Calculated properties

Experiment gives Mg3In (Pm-3m) a band gap of 0 eV (AuCu3 type, a metal, no gap). At the r2SCAN meta-GGA level, L12 Mg3In [Pm-3m] shows a theoretical electronic band gap of 0.00 eV.

According to DFT-LDA, AlB2N3 [Cm] has a theoretical electronic band gap of 2.03 eV.

At the PBE0 level, NaYF2I2 [R3m] shows a theoretical electronic band gap of 2.21 eV.

At the DFT (PBE) level, Mn2ReCSn [P4/mmm] ((001) plane strained biaxially by -0.5%) shows a theoretical electronic band gap of 0.00 eV.

According to HSE06@PBE, ordered AlSe0.5S0.5 [P-6m2] (cell parameters taken from Ga2SeS) has a theoretical electronic band gap of 1.75 eV.

According to PBE0@PBE, Al3AsSb2 [P3m1] (-1% biaxial strain in the (10-10) plane) has a theoretical electronic band gap of 1.70 eV.

At the HSE06 hybrid DFT level, a sheet of InSbSeTe2 shows a theoretical electronic band gap of 0.48 eV.

According to GW (G0W0@PBE), Ba2AlTaO6 [P4/mmm] has a theoretical electronic band gap of 2.40 eV.

According to GW (G0W0@PBE), Cd2ZnSeTe2 [P3m1] (+1.5% biaxial strain in the (0001) plane) has a theoretical electronic band gap of 1.04 eV.

According to HSE03, ZnGeTi2O6 [R3] (-3% equibiaxial strain in (0001), other strain components zero) has a theoretical electronic band gap of 1.65 eV.

According to HSEsol, Mg2CdSn5O8 [Pm] (under 6 GPa pressure) has a theoretical electronic band gap of 0.19 eV.

Measurements on GeO2 (rutile, P42/mnm) find a band gap of 4.6 eV (single crystal, spectroscopic ellipsometry). According to DFT (PBE), beta-quartz GeO2 has a theoretical electronic band gap of 3.02 eV.

As measured, Ag (Fm-3m) at ambient pressure has a band gap of 0 eV (a metal, no gap). According to r2SCAN meta-GGA, fcc Ag (under 9 GPa pressure) has a theoretical electronic band gap of 0.00 eV.

Experiment gives HfO2 (phase not stated) a band gap of 6.0 eV. At the GW (G0W0@LDA) level, tetragonal HfO2 shows a theoretical electronic band gap of 6.53 eV.

At the GW (G0W0@PBE) level, marcasite FeS2 [Pnnm] ((001) plane strained biaxially by -1%) shows a theoretical electronic band gap of 0.76 eV.

According to DFT (PBE), NiMoAl10 [P312] ((0001) plane strained biaxially by -1.5%) has a theoretical electronic band gap of 0.00 eV.